Crystal	Space group	Functional	Calculated maximum bandgap in the neighbourhood of the Fermi energy [eV]	Calculated HOMO-LUMO energy gap ΔEHL [eV]	experiment
beta-MgMoO4	C2/m	DD-RSH-CAM	7.481	7.481	band gap = 4.97 eV (single crystal, optical absorption edge)